Computed values

At the r²SCAN level, the silver indium telluride AgInTe₂ (space group I4̄2m) (+1% equibiaxial strain in (110), other strain components zero) (remark: without LO-TO splitting) shows a highest phonon wavenumber at q = 0 (without LO–TO splitting) of 207 cm-1. In experiments on unstrained AgInTe2 (I-42d), the highest zone-centre phonon is 168 cm⁻¹ (far-infrared reflectivity).
At the PBEsol level, the cadmium mercury zinc sulfide CdHgZn₂S₄ (space group R3m) (uniaxial [112̄0] strain of -3%) (remark: without LO-TO splitting) shows a highest phonon wavenumber at q = 0 (without LO–TO splitting) of 334 cm-1.
At the r²SCAN level, ordered Sn₀.₅Ge₁.₅C (space group P3m1) (remark: without LO-TO splitting) shows a highest phonon wavenumber at q = 0 (without LO–TO splitting) of 658 cm-1.
At the r²SCAN level, the yttrium zinc indium oxide YZn₃InO₆ (space group R3m) (remark: without LO-TO splitting) shows a highest phonon wavenumber at q = 0 (without LO–TO splitting) of 705 cm-1.
According to PBEsol, La4O4TeS (space group Cmmm) (+1.6% biaxial strain in the (100) plane, other dimensions held) (remark: without LO-TO splitting) has a highest phonon wavenumber at q = 0 (without LO–TO splitting) of 520 cm-1.
At the HSE06 level, Ag2 Cd1 Se4 Si1 (space group I4̄2m) (uniaxial [001] strain of +0.5%) (remark: without LO-TO splitting) shows a highest phonon wavenumber at q = 0 (without LO–TO splitting) of 418 cm-1.
At the PBEsol level, ordered AlAs₀.₂₅P₀.₇₅ (space group P3m1) (remark: without LO-TO splitting) shows a highest phonon wavenumber at q = 0 (without LO–TO splitting) of 451 cm-1.
At the HSE06 level, Mo₂IrZn intermetallic (space group P4/mmm) (remark: without LO-TO splitting) shows a highest phonon wavenumber at q = 0 (without LO–TO splitting) of 248 cm-1.
According to r²SCAN, Pt₃Al intermetallic (space group Fm3̄m) (fixed Cu₃Al cell) (remark: without LO-TO splitting) has a highest phonon wavenumber at q = 0 (without LO–TO splitting) of 355 cm-1.
According to MACE-MPA-0 (machine-learned potential), the silver thallium telluride AgTlTe (space group P6̄m2) (remark: without LO-TO splitting) has a highest phonon wavenumber at q = 0 (without LO–TO splitting) of 138 cm-1.
At the HSE06 level, the zinc actinium oxide ZnAc₂O₄ (space group I4/mmm) (remark: without LO-TO splitting) shows a highest phonon wavenumber at q = 0 (without LO–TO splitting) of 612 cm-1.
According to GFN1-xTB (tight binding), Rh₇Al intermetallic (space group Fm3̄m) (remark: without LO-TO splitting) has a highest phonon wavenumber at q = 0 (without LO–TO splitting) of 276 cm-1.